According to r²SCAN+rVV10, monoclinic Mo2 Nb1 Te6 (C2/m) has a N(E) within ~0.2 eV of EF of 0.245 states/eV per atom.

At the DFT-HSE06 level, orthorhombic Al2 As1 P1 (Pmn2₁) shows an effective mass of electrons of 0.31 m₀.

According to MACE-MPA-0 (machine-learned potential), tetragonal ytterbium orthoarsenate (YbAsO₄) (I4₁/amd) (-1.5% uniaxial strain along [001]) has an atomic volume of 14.1 A^3/atom. In the lab, unstrained YbAsO4 (I41/amd) shows a volume of 12.64 Å³/atom (293 K, diffraction).

According to DFT (LDA), rhombohedral H6 Pd1 Sr1 (R-3m) has an atomic volume of 9.4 A^3/atom.

According to LDA (VWN), rhombohedral Ba1 Bi1 Br1 Ca1 (R-3m) (remark: doubtful) has an orientationally averaged effective hole mass (harmonic average) of 1.360 m₀.

According to DFT-PBEsol, monoclinic iridium monosilicide (IrSi) (P2₁/c) (+2.4% biaxial strain in the (001) plane) has a calculated band-gap energy of 0.00 eV.

At the DFT-PBEsol level, triclinic Ag2 Ge1 Hg1 O1 S1 Te2 (P1) (+1% biaxial strain in the (001) plane) shows an elastic strain energy of 0.534 meV/atom and a mean in-plane stress σ∥ (positive = tensile) of 0.397 GPa.

At the DFT-PBEsol level, trigonal O2 Sc2 Se1 (P-3m1) shows an elastic-constant Debye temperature TD of 545.3 K.

At the vdW-DF-cx level, trigonal Ag8 Li1 (P-3m1) (on the lattice of Ag8Cu) shows a calculated band-gap energy of 0.00 eV.

According to DFT-r2SCAN, rhombohedral C2 Ge2 Si3 (R3m) (at 4.5 GPa) has an atomic volume of 14.5 A^3/atom.

At the DFT-r2SCAN level, trigonal Al2 C2 Cr1 Ta3 (P3m1) (+1% biaxial strain in the (0001) plane) shows a lattice strain perpendicular to the (0001) planes of -0.771 %.

At the DFT-PBEsol level, rhombohedral Cs4 Cu1 Rb1 Sb2 (R-3m) (+1% uniaxial strain along [1-100]) (remark: doubtful) shows an orientationally averaged effective hole mass (harmonic average) of 0.814 m₀.

At the PET-MAD-S 1.6 (machine-learned potential) level, MgCdSeTe (R3m) shows a Hill-averaged shear modulus GH of 15.21 GPa, a VRH-averaged elastic modulus E of 40.73 GPa, an elastic tensor component C11 of 66.35 GPa, an elastic tensor component C12 of 31.31 GPa, an elastic tensor component C13 of 28.68 GPa and an elastic tensor component C33 of 69.94 GPa.

At the MACE-MPA-0 (machine-learned potential) level, Fe3RhPt2 (P3m1) shows a minimum optical phonon frequency ω_min at the Γ point (imaginary modes negative) of 29.96 cm⁻¹.

According to DFT-HSE06, tetragonal K3 Nb1 O4 (I-42m) has an E_f of -2.27 eV atom⁻¹.

At the MS-PBEl level, cubic Au1 La1 O3 (Pm-3m) shows an atomic volume of 14.2 A^3/atom. Experiment gives Au1 La1 O3 (Pbcm) a volume of 15.02 Å³/atom (diffraction).

At the DFT-PBEsol level, orthorhombic Fe1 Mn2 Si2 (Immm) shows a B0 of 168 GPa.

According to PBEsol+D3(BJ), monoclinic Au2 Cd1 Ge1 S3 Se1 (Cm) has an orientationally averaged effective hole mass (harmonic average) of 0.398 m₀.

At the SCAN+rVV10 level, orthorhombic Mg1 Rh3 Y3 Zn2 (Amm2) shows a N(E) within ~0.2 eV of EF of 0.496 states/eV per atom.

According to PET-MAD-S 1.6 (machine-learned potential), orthorhombic N6 Ta1 Ti1 Zr4 (Amm2) (+2% biaxial strain in the (100) plane) has an elastic strain energy of 15.84 meV/atom and a mean in-plane stress σ∥ (positive = tensile) of 10.48 GPa.

According to MS1, tetragonal Nb1 Ru3 (I4/mmm) (-2.4% uniaxial strain along [001]) has an atomic volume of 14.4 A^3/atom.

At the BEEF-vdW level, tetragonal Al4 Cu1 Pt5 (P4/mmm) shows a calculated band-gap energy of 0.00 eV.

At the DFT-HSE06 level, monoclinic Cd1 Mg1 Se2 (Cm) shows a D_calc of 4.427 g/cc, an average nearest-neighbor distance of 2.597 Å, a lattice parameter a of 13.92 Å, a lattice parameter b of 8.565 Å, a c-axis length of 10.17 Å and a β angle of the conventional unit cell of 133.2 °.

According to MS1, orthorhombic Hf2 N1 Ti1 (Cmmm) has an E_f of -0.84 eV atom⁻¹.

At the PET-OMat-S+D3(BJ) (machine-learned potential) level, rhombohedral Al3 B2 In2 P7 (R3m) shows a Hill-averaged shear modulus GH of 43.05 GPa, a VRH-averaged elastic modulus E of 111.6 GPa, an elastic tensor component C11 of 139.0 GPa, an elastic tensor component C12 of 60.12 GPa, an elastic tensor component C13 of 56.08 GPa and an elastic tensor component C33 of 209.3 GPa.

At the HSE06@PBE level, monoclinic F6 Ga1 H6 In1 N2 (Cm) (+1% biaxial strain in the (001) plane) shows a calculated band-gap energy of 6.77 eV.

According to BEEF-vdW, hexagonal Ga2 Pb1 Pt2 (P6₃/mmc) has a N(E) within ~0.2 eV of EF of 0.396 states/eV per atom.

According to rev-vdW-DF2, trigonal Pt3 S8 Zr1 (P-3m1) has an E_f of -0.79 eV atom⁻¹.

At the DFT-HSE06 level, tetragonal Cr1 Rh9 V2 (P4/mmm) (remark: doubtful) shows an atomic volume of 13.4 A^3/atom.

According to DFT (LDA), orthorhombic Ag2 S2 Sn1 Te1 (Cmc2₁) (remark: doubtful: it includes the strain energy of another functional's geometry) has an E_f of -0.16 eV atom⁻¹.

According to PBE0, MgPb3Sn2S6 (P3m1) (on the lattice of MgPb3Sn2Se6) has a calculated minimum direct band gap of 2.046 eV.

According to DFT-r2SCAN, tetragonal Al1 Au5 Mn1 (P4/mmm) has a N(E) within ~0.4 eV of EF of 0.307 states/eV per atom and a max. atomic spin moment ms of 4.508 μ_B.